DFT results

r2SCAN gives SrBi2O6 (P-31m) (at 6 GPa) a volume of 14.9 Å³ per atom. Measurements on SrBi2O6 (P-31m) at ambient pressure find a volume of 15.77 Å³/atom (diffraction).